[HSE06] SnBi2FeO6 (space group P21/c): magnetic moment per atom = 0.40 μ_B/atom
[HISS] Al4CoIr5, thin (110)-oriented layer, roughly 8 Å in thickness, outermost Co sites occupied by Ni (remark: doubtful: the cells may be in different spin or electronic states, so their differences needn't come from the stated change): magnetic moment per atom = 0.14 μ_B/atom
[BEEF-vdW] V3SnSe8 (space group P-3m1): magnetic moment per atom = 0.26 μ_B/atom
[r²SCAN] CrCs4SeS3 (space group Cm): magnetic moment per atom = 0.22 μ_B/atom
[PBEsol+SOC] CoFeSi (space group Pnma): magnetic moment per atom = 0.60 μ_B/atom
[PBEsol] CoFeSrSi2, thin (100)-oriented layer, roughly 12 Å in thickness, outermost Sr sites occupied by Eu: magnetic moment per atom = 0.57 μ_B/atom
[PBEsol] Co3FeB2 (space group Fmm2): magnetic moment per atom = 0.81 μ_B/atom
[HSE06] double perovskite NiMnSc2O6, (010)-oriented surface, 10.7 Å thin film (remark: not the ground state): magnetic moment per atom = 0.50 μ_B/atom
[PBEsol] Ca4FeO5 (space group I4/m), (100) surface, 7.3 Å film: magnetic moment per atom = 0.40 μ_B/atom
[r²SCAN] GaRuCrV (space group F-43m) (remark: doubtful): magnetic moment per atom = 0.49 μ_B/atom
[r²SCAN] MnCaAsH (space group P4/nmm), (100)-oriented surface, 5.7 Å thin film: magnetic moment per atom = 0.96 μ_B/atom
[r²SCAN] Ir8Fe3, thin (100)-oriented layer, ~8 Å thick ({510} of the parent cubic lattice): magnetic moment per atom = 0.99 μ_B/atom
[DD-r2SCANH] Cs2NiCl5 (space group I4mm): magnetic moment per atom = 0.12 μ_B/atom
[r²SCAN] Ni2Co3Fe (space group C2/m), (100)-oriented surface, 10.4 Å thin film: magnetic moment per atom = 1.64 μ_B/atom
[r²SCAN] CuPrSb2 (space group P4/nmm): magnetic moment per atom = 0.54 μ_B/atom; vs lab value: saturation moment per atom = 0.35 μB (layered tetragonal, single crystal, in a saturating field, along c, 3 K, SQUID magnetisation)
[r²SCAN] CuPd2Ni2 (space group Cmcm): magnetic moment per atom = 0.40 μ_B/atom